{"formula": "Bi1 Hf2 Na1 O6", "sg": "Imm2", "case": "neutral oxygen-site vacancy (VO) (site 1 of 3), 30 atoms per supercell, pure elements as reference", "xc": "PBEsol", "ΔEf [eV]": 5.75}
{"formula": "Sr2AuCu", "sg": "P21/m", "case": "(010) surface, 8.9 Å film", "xc": "vdW-DF", "calculated band gap [eV]": 0.00}
{"formula": "(110)-oriented Ir1 Mo1 surface", "sg": "P4/mmm", "case": "thickness t = 5.8 Å", "xc": "LDA", "electronic density of states near the Fermi level (within about 0.2 eV) [states/eV per atom]": 1.247}
{"formula": "Ba1 Bi1 I6 Li1", "sg": "P312", "xc": "SevenNet-l3i5 (machine-learned potential)", "VRH shear modulus G [GPa]": 4.90, "Young's modulus (Voigt–Reuss–Hill average) [GPa]": 13.04, "elastic stiffness constant C11 [GPa]": 21.80, "elastic stiffness constant C12 [GPa]": 11.10, "elastic stiffness constant C13 [GPa]": 9.63, "elastic stiffness constant C33 [GPa]": 14.74}
{"formula": "CoPdSi", "sg": "P4/nmm", "case": "(100) surface, 7.0 Å film", "xc": "r2SCAN", "nearest-neighbor distance averaged over all atoms [Å]": 2.293, "film thickness measured between the outermost atomic centers [Å]": 5.391, "shortest interatomic distance [Å]": 2.225}
{"formula": "K4 Sb2 Zn1", "sg": "R-3m", "case": "substitutional silver impurity at the zinc site (AgZn), 1 in every 4 substituted", "xc": "HSE06", "remark": "doubtful: differences from other cells or methods may come from unequal k-meshes, smearings or other settings", "calculated largest eigenvalue gap in the neighborhood of the Fermi level [eV]": 0.916}
{"formula": "(100)-oriented C1 Cl2 Eu2 N2 surface", "sg": "C2/m", "case": "thickness t = 4.7 Å", "xc": "PBEsol", "remark": "doubtful", "calculated band gap [eV]": 0.67}
{"formula": "Mg1 Te1", "sg": "F-43m", "xc": "PBEsol", "volume per atom [A^3/atom]": 33.4, "experiment": "Mg1 Te1 (P63mc): volume = 32.42 Å³/atom (diffraction)"}
{"formula": "Ta5C2N3", "sg": "Cm", "xc": "r2SCAN", "lattice parameter a [Å]": 7.714, "unit-cell parameter b [Å]": 2.981, "lattice constant c [Å]": 10.04}
{"formula": "MoSi2", "case": "(001) film, about 8 Å thick", "xc": "r2SCAN", "vacuum work function [eV]": 4.60}
{"formula": "Cd4 Hg1 S3 Se2", "sg": "Cm", "case": "substitutional copper impurity at the cadmium site (CuCd) (next to 4 Se), 1 in every 12 substituted", "xc": "PBEsol", "remark": "doubtful: the moment doesn't fit the electron count, so bands are partly filled on this k-mesh", "M_tot per cell [μB]": 0.560, "maximum spin magnetic moment on a single atom [μB]": 0.139}
{"formula": "Mg1 Pd9 Zn2", "sg": "P4/mmm", "case": "substitutional mercury impurity at the zinc site (HgZn), 1 in every 8 substituted", "xc": "HSE12", "electronic density of states near the Fermi level (within about 0.4 eV) [states/eV per atom]": 0.564}